According to PBE, an antimony-on-tellurium substitution (site 3 of 3) in Te5Se (space group P2, monoclinic) (substituted fraction x = 1/20) has an a of 5.770 Å, a lattice parameter b of 4.533 Å, a c lattice constant of 7.623 Å, an average distance from the dopant site to its 2 nearest neighbors of 2.918 Å and a change in average atomic volume of -0.899 %.
According to HSEsol, a neutral indium-on-scandium antisite defect in YSc2In2N5 (space group R-3m, rhombohedral) (30 atoms per supercell) has a calculated widest band gap in the vicinity of the Fermi level of 2.808 eV and a calculated electronic gap between occupied and empty levels of 2.808 eV.
At the PBE level, a gallium-on-platinum substitution (site 2 of 3) in IrPt3Si4 (space group Pm, monoclinic) (dopant: Ga, 16.7%) shows a D(E) averaged from about 0.4 eV below to about 0.4 eV above E_F of 0.261 states/eV per atom.
According to LDA, NbVSn2O8 (space group Immm, orthorhombic) (remark: doubtful: the cell and its end members may not have kept one structure) has an E_mix (ref. VSn3O8 and Nb3VO8, both Immm) of -0.135 meV atom⁻¹.
According to LDA, the (110) face of TiVGe4 (space group F222, orthorhombic) (4.3 Å thick layer) has a vacuum work function of 4.7 eV.
At the PBEsol level, a (0001) film of Zr3Al (thickness of about 10 Å, with substitution of the outermost Zr by Hf) shows a D(E) averaged from about 0.2 eV below to about 0.2 eV above E_F of 1.449 states/eV per atom.
According to PBE, the (11-20) face of In5NP2As2 (space group R3m, rhombohedral) (8.3 Å thick layer) has an average nearest-neighbor distance of 2.454 Å, a distance between the top and bottom atomic planes of the slab of 7.301 Å and a shortest nearest-neighbor distance of 2.110 Å.
At the PBE+D3 level, ordered BiSBr0.75Cl0.25 (space group Pm, monoclinic) shows an electron effective mass m* of 0.43 m0.
According to r2SCAN, the (010) surface of Li5AlO4 (space group Pmmn) (12.8 Å film) has an average nearest-neighbor distance of 1.826 Å, a distance between the top and bottom atomic planes of the slab of 12.38 Å and a shortest nearest-neighbor distance of 1.739 Å.
At the r2SCAN level, a neutral missing oxygen atom (site 6 of 8) in HfTi2VO8 (space group Pm, monoclinic) (24 atoms per supercell) shows a total magnetic moment per cell of 2 μB and a largest atomic spin magnetic moment of 0.989 μB.
According to PBE, the (100) face of indium monobismuthide (InBi) (space group P4/nmm, tetragonal) (9.8 Å thick layer) has a vacuum work function of 4.0 eV.
According to PET-OMat-S (machine-learned potential), the (001) face of rocksalt scandium(III) nitride (11.3 Å thick layer) has a γ_surf of 1.2 J/m^2.
According to PBE, the (001) face of tellurium (Te) (space group Pm-3m, cubic) (9.6 Å thick layer) (remark: doubtful) has a D(E) averaged from about 0.2 eV below to about 0.2 eV above E_F of 0.684 states/eV per atom.
At the SevenNet-l3i5 (machine-learned potential) level, the (11-20) face of ordered In0.5Ga0.5P0.5Sb0.5 (space group R3m, rhombohedral) (8.4 Å thick layer) shows a γ_surf of 0.2 J/m^2.
At the HSE06 level, In6PAs5 (space group P3m1, trigonal) shows a calculated electronic gap between occupied and empty levels of 0.519 eV.
According to PET-OMat-S+D3(BJ) (machine-learned potential), Te2Se (space group C2, monoclinic) has a volume of 29 Å³/atom.
At the PBE level, the (001) surface of Cu (space group Fm-3m) (10.7 Å film) (remark: doubtful) shows a D(E) averaged from about 0.2 eV below to about 0.2 eV above E_F of 0.333 states/eV per atom.
As measured, MgGeN2 (Pna21) has a band gap of 4.28 eV (film, optical transmittance). At the HSE06@PBE level, the (100) face of orthorhombic magnesium germanium nitride (space group Pna21, orthorhombic) (5.6 Å thick layer) shows a calculated E_gap of 2.6 eV.
Experimentally, Bi2Te3 (R-3m) has an ionisation energy of 5.3 eV (photoemission threshold). At the r²SCAN+D3(BJ) level, a sheet of rhombohedral Bi2Te3 (space group R-3m) (2 layers) shows an IP of 5.3 eV.
As measured, Mg0.2Zn0.8O (alloy, wurtzite, P63mc) has an optical gap of 3.75 eV (film, 300 K, nominal composition, Mg fraction 0.1725 by EDX, Tauc plot of absorption). According to PBEsol, ordered Mg0.2Zn0.8O (space group Cm, monoclinic) has a calculated widest band gap in the vicinity of the Fermi level of 1.032 eV and a calculated electronic gap between occupied and empty levels of 1.032 eV.
At the PBE+D3(BJ) level, In4Ga2As3Sb3 (space group Cm, monoclinic) shows a calculated E_gap of 0.0 eV.
According to HSE06@PBE, a sheet of Bi2InSbS2Te4 (space group Pm, monoclinic) (thickness of 2 layers) (remark: doubtful) has an IP of 5.1 eV.
At the B3LYP level, Ti3MnO8 (space group P63mc, hexagonal) shows a calculated widest band gap in the vicinity of the Fermi level of 3.768 eV, a calculated electronic gap between occupied and empty levels of 3.768 eV and a largest atomic spin magnetic moment of 2.956 μB.
At the r²SCAN+rVV10 level, TaWSe4 (space group Cm, monoclinic) shows a D(E) averaged from about 0.2 eV below to about 0.2 eV above E_F of 0.451 states/eV per atom.